First-principles data

Mg4SeO3 (Pm-3m, #221) by PBEsol -> relative permittivity εr (electronic contribution, averaged over directions) 4.199, strong-absorption edge at α = 10 × 10⁴ cm⁻¹ 4.335 eV, optical reflectivity at a wavelength of 589 nm 13.79 %, refractive index n (λ = 589 nm) 2.182, 589 nm extinction coefficient 0.000, refractive index n (λ = 193 nm) 2.417
ordered AlAs0.5Sb0.5 (Pmc2_1, #26) by PBEsol (remark: doubtful) -> relative permittivity εr (electronic contribution, averaged over directions) 11.02, direction-averaged n(0) 3.319
Al5PSb2As2 (Cm, #8) by PBEsol (remark: doubtful) -> relative permittivity εr (electronic contribution, averaged over directions) 10.58, direction-averaged n(0) 3.253
Y2C3N6 (C2/m) by r2SCAN -> relative permittivity εr (electronic contribution, averaged over directions) 4.204, direction-averaged n(0) 2.050
Na2WO4 (R-3, #148) by PBEsol -> relative permittivity εr (electronic contribution, averaged over directions) 2.320, direction-averaged n(0) 1.523, ne − no 0.005; vs expt.: Na2WO4 (Fd-3m): refractive index 1.679 (powder, at 589 nm, grain immersion)
Mg2AlGa3O8 (R-3m, #166) by PBEsol -> relative permittivity εr (electronic contribution, averaged over directions) 3.532, direction-averaged n(0) 1.879, ne − no -0.027
FrCs2NbO4 (I-42m, #121) by PBEsol -> relative permittivity εr (electronic contribution, averaged over directions) 3.129, direction-averaged n(0) 1.769, ne − no -0.003
ordered AgCl0.5I0.5 (I-42d, #122) by PBEsol (remark: doubtful) -> relative permittivity εr (electronic contribution, averaged over directions) 4.961, direction-averaged n(0) 2.227